At the DFT-HSE06 level, Mg4Mo2O9 [P-3c1, trigonal] shows a calculated band gap of 1.5 eV. At the DFT-r2SCAN level, Ag2Si2Sr [I4/mmm, tetragonal] shows a density of 5.92 g/cm³, an energy above competing phases of 7 meV/atom and a states at Fermi level of 0.27 per eV per atom. As measured, Ag2Si2Sr (I4/mmm) has a density of 5.94 g/cm³ (ThCr2Si2 type, X-ray density, X-ray diffraction). At the r²SCAN+rVV10 level, Y3Au4Zn2 [Amm2] shows a volume of 20 Å³/atom. At the DFT-r2SCAN level, Rh2Zn3 [I4/mmm, tetragonal] shows a shear modulus of 68 GPa and a Young's modulus of 180 GPa. At the r²SCAN+rVV10 level, GeTe3Zr [Pnma, orthorhombic] shows a volume of 32 Å³/atom. At the DFT-r2SCAN level, the (20-21) surface of Fe3GaSi2 [P6/mmm] shows a work function of 4.6 eV. According to r²SCANh, of the electrons alone, at long wavelengths, corundum-type Ga2O3 has a birefringence of 0.029 and a refractive index of 1.957. Experiment gives Ga2O3 (R-3c) a refractive index of 2.01 (film, 269 nm, at 633 nm, spectroscopic ellipsometry). According to DFT-r2SCAN, V2ZnC [P63/mmc] has a density of 6.28 g/cm³, an energy above competing phases of 3 meV/atom and a states at Fermi level of 0.42 per eV per atom. According to Boltzmann equation in r²SCAN+rVV10, ilmenite O3SnTi has a share of the lattice thermal conductivity that is tunnelling between modes at 300 K by the Boltzmann equation in r2SCAN of 3.15 %, a mean width of the phonons, as a share of their frequency, at 300 K by the Boltzmann equation in r2SCAN of 3.16 % and a mean lattice thermal conductivity at 300 K by the Boltzmann equation in r2SCAN of 10.58 W/(m K). According to r²SCAN+rVV10, the (041) surface of Sc2TeY [Cmcm, orthorhombic] has a work function of 3.6 eV. According to DFT-r2SCAN, Ag2GeMgS4 [I-4, tetragonal] has a lattice thermal conductivity along a at 300 K by the Boltzmann equation in r2SCAN of 0.70 W/(m K), a lattice thermal conductivity along b at 300 K by the Boltzmann equation in r2SCAN of 0.70 W/(m K), a lattice thermal conductivity along c at 300 K by the Boltzmann equation in r2SCAN of 0.59 W/(m K), a free path beyond which half of the heat is carried at 300 K by the Boltzmann equation in r2SCAN of 6.7 nm, a mean lattice thermal conductivity with one isotope of each element at 300 K by the Boltzmann equation in r2SCAN of 0.67 W/(m K) and a share of the heat-carrying phonons' scattering that is by four-phonon collisions at 300 K by the Boltzmann equation in r2SCAN of 32.0 %. At the DFT-r2SCAN level, the (116) surface of Ag6Pb3ZnFe2S12 [I-4] shows a surface energy of 0.3 J/m2. At the DFT-HSE06 level, Ge3O8Zn2 [P4332, cubic] shows a net moment of 0.0 μB/atom. At the r²SCAN, at 300 K with vibrations level, MnPd4 [I4/m] shows a volume at 300 K with vibrations by r2SCAN of 15.09 Å³ per atom. At the phonons at Γ and the response to a field (r²SCAN+rVV10) level, Bi3SbSe6 [P21/m] shows a static permittivity, as AMSET was given it of 54.2 and a polar phonon's effective energy of 16 meV. At the DFT-r2SCAN level, Co4Mn3Si [I4/mmm, tetragonal] shows a shear modulus of 127 GPa and a Young's modulus of 319 GPa.